DFT results

Li3PS4 (I-42m), biaxially strained by -0.75% in the (110) plane | HSE06@PBE | computed lowest direct bandgap 3.906 eV
GaAlSb2 (R3m) | PET-OMat-S (machine-learned potential) | elastic stiffness c44 26.05 GPa | isotropic Poisson ratio (VRH) 0.246 | HV (empirical estimate) 4.439 GPa | polycrystalline longitudinal sound velocity 4.314 km/s | vt (polycrystal) 2.504 km/s | elastic Debye temperature θD 265.9 K; vs experimental value: Al0.5Ga0.5Sb (alloy, F-43m): Knoop hardness = 335 kgf/mm² (polycrystal)
ZnGe2O5 (P-1) | r²SCAN | ΔEf -1.8 eV atom⁻¹
Mg3As2 (Pn-3m), on the lattice of Mg3P2 | GGA-PBEsol (remark: doubtful) | direction-averaged optical dielectric constant 9.090 | long-wavelength refractive index n∞ averaged over polarisation directions 3.015
BiSbS3, two-dimensional crystal, in-plane εxx = εyy = +1.5% | GGA-PBE | energy relative to the unstrained structure 3.404 meV atom⁻¹ | average in-plane stress σ2D (+ tensile, − compressive) 1.348 N/m
AuGaSe2 (P4/nmm) | PBE+D3(BJ) | computed E_gap 0.0 eV
AuLuSSe (R3m) | SevenNet-l3i5 (machine-learned potential) (remark: without LO-TO splitting) | highest Γ-point phonon frequency 193 cm⁻¹
MgZnO2 (Pmn2_1), 10 GPa | AM05 | V/N 11 A^3/atom
B1 NaF, biaxially strained by -0.75% in the (111) plane | GGA-PBEsol | computed E_gap 6.3 eV; vs experimental value: unstrained NaF (NaCl structure, Fm-3m): band gap = 11.6 eV
Sn2GePb5 (P3m1), +1.5% uniaxial strain parallel to [0001] | PET-OMat-S (machine-learned potential) | V/N 40 A^3/atom
Al2PAs (P3m1), biaxially strained by +1.5% in the (0001) plane | GGA-PBEsol | energy relative to the unstrained structure 5.002 meV atom⁻¹ | mean in-plane stress (negative in compression) 2.466 GPa
TiSTe, sheet, +2% uniaxial strain along a shortest lattice vector | r2SCAN+SOC (remark: doubtful) | average DOS within approximately ±0.2 eV of the Fermi level 0.252 states/eV per atom
Ge3Si (R3m), -3% biaxial strain in the (10-10) plane, other dimensions held | Tersoff (force field) | energy relative to the unstrained structure 26.56 meV atom⁻¹ | mean in-plane stress (negative in compression) -6.926 GPa
layered perovskite Sr2MoO4, 6 GPa | GGA-PBE | average DOS within approximately ±0.2 eV of the Fermi level 0.336 states/eV per atom
Si2CGe (P3m1), biaxially strained by -1% in the (0001) plane | GGA-PBEsol | average DOS within approximately ±0.4 eV of the Fermi level 0.245 states/eV per atom | energy relative to the unstrained structure 1.724 meV atom⁻¹ | mean in-plane stress (negative in compression) -1.101 GPa
GaAl3As4 (Amm2) | HSE06@PBE | computed lowest direct bandgap 1.895 eV; vs experimental value: Ga0.25Al0.75As (alloy, F-43m): smallest direct gap = 2.42 eV (300 K, Schottky barrier photoresponse)
GeSSe, sheet | GGA-PBEsol (remark: doubtful) | VBM depth below vacuum 5.6 eV
Bi2O3 (Fd-3m) | DFT-LDA | V/N 17 A^3/atom; vs experimental value: Bi2O3 (P-421c): volume = 16.88 Å³/atom (diffraction)
Pb2TiSnO6 (I4mm) | PBE0 | computed E_gap 4.0 eV
Ag2AlGaS4 (I-4) | PET-MAD-S 1.6 (machine-learned potential) | elastic stiffness c44 26.61 GPa | isotropic Poisson ratio (VRH) 0.353 | polycrystalline longitudinal sound velocity 4.586 km/s | vt (polycrystal) 2.188 km/s | elastic Debye temperature θD 263.8 K
Mo2S3Se (P2_1/m) | r2SCAN+D3(BJ) | shortest Se–neighbor distance in the first coordination shell 2.520 Å | maximum first-shell Se–neighbour separation r_max 2.522 Å
ZnGa4 (Ccce) | PET-OMat-S (machine-learned potential) | V/N 19 A^3/atom
NaMnO2 (P-1) | GGA-PBE | a 2.852 Å | length of lattice vector b 3.264 Å | lattice constant c 5.576 Å | density ρ 4.054 g/cm³ | avg. NN distance rNN 2.030 Å | shortest O–neighbor distance in the first coordination shell 1.917 Å; vs experimental value: NaMnO2 (β, Pmmn): density = 4.2 g/cm³
CuAu-I ordered InGaAs2 (P-4m2) | HSE06+D3(BJ) | computed E_gap 0.4 eV; vs experimental value: Ga0.5In0.5As (alloy, F-43m): band gap = 0.72 eV (polycrystal, 300 K, direct, n = 5e16 to 2.5e18 cm-3, photoconductivity)